First-principles data

Q: What does SevenNet-0 (machine-learned potential) give for AuNiPdSn [P3m1]?
A: The volume per atom is 18.8 Å³ per atom.

Q: What does rSCAN give for the (010) facet of Nb₂O₅ [No. 59] (film 19.3 angstroms in thickness)?
A: The calculated E_gap is 1.56 eV.
Experimentally, Nb2O5 (phase not stated) has a band gap of 3.4 eV (n-type).

Q: What does DFT (PBEsol) give for the (100) facet of tetragonal HfO₂ (film 5.3 angstroms in thickness)?
A: The avg. NN distance rNN is 2.077 angstrom, the z_max − z_min of the slab's atomic positions is 3.682 angstrom and the minimum atomic pair distance r_min is 2.034 angstrom.

Task: estimate the DFT (PBEsol) result for the As_{Se} defect (site 5 of 5) in a sheet of Ga₆Se₅S (1 out of 15) (remark: doubtful: the moment doesn't fit the electron count, so bands are partly filled on this k-mesh).
Answer: net μ_spin per cell 0.500 μ_B and largest local magnetic moment (spin contribution) 0.081 μ_B

Task: estimate the DFT (PBEsol) result for the (112̄0) facet of KLiNb₂Se₄ [No. 164] (film 7.0 angstroms in thickness).
Answer: electron affinity (EA) 3.28 eV

Q: What does DFT (PBEsol) give for the (110) facet of MnCoNi₂ [No. 47] (film 6.1 angstroms in thickness) (remark: not the ground state; doubtful)?
A: The surface energy σ is 2.05 J/m2.

Task: estimate the DFT (PBE) result for ZnNi₂O₄ spinel.
Answer: volume per atom 10.1 Å³ per atom

Task: estimate the DFT (PBE) result for In6WO12 [R-3].
Answer: volume per atom 12.8 Å³ per atom
In the lab, it shows a volume of 12.19 Å³/atom (diffraction).

Q: What does WC give for the neutral V_{O} defect (site 3 of 5) in K₂TaNbO₆ [No. 38] (30 atoms/cell)?
A: The largest local magnetic moment (spin contribution) is 0.000 μ_B.

Task: estimate the WC result for the (111) facet of fluorite-type BaF₂ (film 3.6 angstroms in thickness) (remark: doubtful).
Answer: calculated lowest direct band-gap energy E_dir 6.766 eV
In the lab, bulk BaF2 (fluorite, Fm-3m) shows a smallest direct gap of 11.0 eV (single crystal, Γ15-Γ1 interband transition, above exciton peak, reflection spectra).

Task: estimate the DFT (LDA) result for the (100) facet of Sr₂TiSnO₆ [No. 87] (film 5.5 angstroms in thickness).
Answer: electron affinity (EA) 2.70 eV

Task: estimate the PBE+D3(BJ) result for AgGaOSe [No. 160].
Answer: calculated E_gap 0.00 eV

Task: estimate the DFT (LDA) result for the (100) facet of InGaAl₂N₄ [No. 82] (film 11.5 angstroms in thickness).
Answer: calculated lowest direct band-gap energy E_dir 0.583 eV

Task: estimate the r2SCAN+rVV10 result for a neutral F interstitial in TiSn2Se6 [P-3m1] (36-atom cell, from the pure elements) (remark: doubtful: it includes the strain energy of another functional's geometry).
Answer: E_form -1.38 eV

Task: estimate the HSEsol result for a neutral O vacancy (site 1 of 3) in TiO2 [C2221] (36-atom cell).
Answer: calculated widest band gap in the vicinity of the Fermi level 3.003 eV and calculated HOMO-LUMO energy gap ΔEHL 1.784 eV
In the lab, undoped TiO2 (phase not stated) shows a band gap of 3.2 eV.

Q: What does DFT (PBEsol) give for the (100) facet of BaSrBi [No. 139] (film 7.6 angstroms in thickness)?
A: The surface energy σ is 0.44 J/m2.

Q: What does DFT (PBEsol) give for Li₂AgCd [No. 216]?
A: The volume per atom is 16.9 Å³ per atom.

Task: estimate the PBE0@PBE result for the neutral V_{O} defect in low cristobalite (SiO₂) (24 atoms/cell).
Answer: calculated widest band gap in the vicinity of the Fermi level 7.726 eV and calculated HOMO-LUMO energy gap ΔEHL 7.726 eV
Experiment gives undoped SiO2 (amorphous, fused silica) a band gap of 8.9 eV.

Q: What does PET-MAD-S 1.6 (machine-learned potential) give for the (001) facet of Ag₂CuAl₂ [No. 71] (film 13.6 angstroms in thickness)?
A: The surface energy σ is 1.24 J/m2.

Q: What does PBE+D3(BJ) give for a nanosheet of Pt₃Se₄Te₂ [No. 156] (2L)?
A: The cleavage energy Ecl is 0.85 J/m2.

Q: What does HSE06@PBE give for the (100) facet of Te₈Se [No. 5] (film 14.8 angstroms in thickness)?
A: The ionization potential (IP) is 4.90 eV.

Task: estimate the r2SCAN+rVV10 result for the (110) facet of EuB₆ [No. 221] (film 8.8 angstroms in thickness).
Answer: work function 5.13 eV
Experimentally, EuB6 (Pm-3m) has a work function of 4.9 eV (thermionic constant term, thermionic emission).

Task: estimate the SCAN result for face-centered cubic Li.
Answer: density of states within about 0.2 eV of the Fermi energy 0.470 states/eV per atom and mean Fermi velocity ⟨vF⟩ 8.516 10⁵ m/s

Task: estimate the PET-OMAD-S (machine-learned potential) result for Hf₆W₆Bi₃Sb [No. 146].
Answer: bulk modulus K 166 GPa

Task: estimate the PET-MAD-S 1.6+D3(BJ) (machine-learned potential) result for ICl3F12 [Cm].
Answer: ω_max(Γ) of the simulation cell 736.4 cm^-1 and ΔE_mix vs. Cmc21 IF₃ and Cmc21 ClF₃ 8.796 meV atom⁻¹

Task: estimate the vdW-DF-cx result for the (010) facet of TiPdSi₂ [No. 11] (film 5.3 angstroms in thickness) (remark: doubtful: it includes the strain energy of another functional's geometry).
Answer: surface energy σ 1.76 J/m2

Q: What does DFT (PBEsol) give for the (110) facet of Cd₂SSe [No. 123] (film 11.1 angstroms in thickness)?
A: The surface energy σ is 0.31 J/m2.

Task: estimate the MACE-MPA-0+D3(BJ) (machine-learned potential) result for the neutral As_{Al} defect (site 4 of 4) in Ga₂Al₄PAs₅ [No. 8] (pure-element reservoirs, 36-atom supercell).
Answer: E_form 1.62 eV

Q: What does RPBE give for the (110) facet of B2 CaCd (film 16.0 angstroms in thickness) (remark: doubtful: it includes the strain energy of another functional's geometry)?
A: The surface energy σ is 0.68 J/m2.

Q: What does vdW-DF-cx give for the neutral V_{Ni} defect (site 2 of 2) in Ni₃Fe [No. 139] (32 atoms/cell) (remark: doubtful)?
A: The net μ_spin per cell is 35.87 μ_B.

Task: estimate the DFT (PBEsol) result for In2AlGaSb4 [P-42m].
Answer: mass per unit volume 5.330 g cm⁻³, avg. NN distance rNN 2.708 angstrom, average distance from Al to its 4 nearest neighbors 2.687 angstrom and average distance from Ga to its 4 nearest neighbors 2.674 angstrom

Task: estimate the DFT (PBEsol) result for PdFe [No. 166].
Answer: density of states within about 0.4 eV of the Fermi energy 0.926 states/eV per atom, spin polarisation near the Fermi level -62.99 % and largest local magnetic moment (spin contribution) 2.848 μ_B
In experiments on PdFe (CuAuI type, P4/mmm), the ordered moment is 2.85 μB (for Fe).